DFT results

wurtzite SiGe (space group P63mc), +3.6% biaxial strain in the (0001) plane by DFT-HSE06 -> calculated smallest direct gap 0.455 eV
barium calcium arsenide (BaCa₂As₂) (space group P3̄m1) by PET-OMat-S (machine-learned potential) -> average κ_L at 300 K 2.386 W/m·K, phonon thermal conductivity perpendicular to the c-axis at 300 K 2.632 W/m·K, lattice thermal conductivity κ_L along c at 300 K 1.893 W/m·K, mean κ_lat of the monoisotopic crystal at T = 300 K 2.396 W/m·K
sodium mercury oxide (Na₂HgO₂) (space group I4/mmm), ε_biax = -4.5% in the (001) plane, all other strains zero by PET-OMat-S (machine-learned potential) -> energy difference ΔE with respect to the unstrained lattice 20.48 meV atom⁻¹, average in-plane stress (σ_xx + σ_yy)/2 (tensile > 0) -5.158 GPa
rock salt calcium sulfide, at p = 1 GPa by DFT-PBEsol -> lattice parameter a 5.602 Å, crystal density 2.725 g/cm^3, average nearest-neighbor distance ⟨d_NN⟩ 2.801 Å, minimum first-shell distance around Ca 2.801 Å, longest Ca–X distance (X = first-shell neighbor) 2.801 Å, volumetric strain -1.565 % [experimental value: CaS (Fm-3m) at ambient pressure: a = 5.695 Å (powder, 298 K); CaS (oldhamite, Fm-3m) at ambient pressure: density = 2.602 g/cm³ (X-ray)]
K4ICl3 (space group Pm-3m) by PET-OMAD-S (machine-learned potential) -> VRH shear modulus G 8.46 GPa, aggregate Young's modulus Y (VRH) 21.63 GPa, maximum phonon frequency at Γ (simulation cell) 176.1 cm^-1, KCl–KI mixing energy (Fm3̄m endmembers as reference) 41.49 meV atom⁻¹, Poisson's ratio (Voigt–Reuss–Hill average) 0.279, polycrystalline longitudinal sound velocity 3.416 km s⁻¹
AlWCO (space group P3m1), in the AlWCN lattice by DFT-PBEsol -> resistivity–mean free path product in the basal plane 12.24 10⁻¹⁶ Ω m², ρλ product along [001] 25.39 10⁻¹⁶ Ω m²
AuInSn intermetallic (space group P4/nmm) by DFT-PBEsol -> B_0 73 GPa
indium monotelluride-II by DFT-PBEsol (remark: without LO-TO splitting) -> maximum zone-center phonon frequency (no LO-TO splitting) 90 cm^-1
ThCr2Si2-type BaZn₂P₂ by DFT-PBEsol -> electronic density of states near the Fermi level (within about 0.2 eV) 0.051 states/eV per atom, VRH shear modulus G 34.46 GPa, aggregate Young's modulus Y (VRH) 87.27 GPa, C11 143.2 GPa, C12 20.16 GPa, C13 35.83 GPa
MoGeSi (space group Fdd2) by revPBE -> calculated E_g 0.00 eV
W2NiB2 (space group Immm) by DFT-r2SCAN -> electronic density of states near the Fermi level (within about 0.2 eV) 0.289 states/eV per atom, orientationally averaged unscreened plasma frequency 3.514 eV, orientationally averaged ρλ figure of merit 17.24 10⁻¹⁶ Ω m²
antifluorite beryllium carbide, biaxially strained by -3% in the (001) plane by DFT-PBEsol -> lowest zone-centre optic mode frequency (negative when imaginary) 692.7 cm^-1, average κ_L at 300 K 149.7 W/m·K, phonon thermal conductivity perpendicular to the c-axis at 300 K 148.9 W/m·K, lattice thermal conductivity κ_L along c at 300 K 151.4 W/m·K, mean κ_lat of the monoisotopic crystal at T = 300 K 152.1 W/m·K [experimental value: unstrained Be2C (CaF2 type, Fm-3m): thermal conductivity = 21 W/(m K); unstrained Be2C (cubic, Fm-3m): thermal conductivity = 20.9 W/(m K)]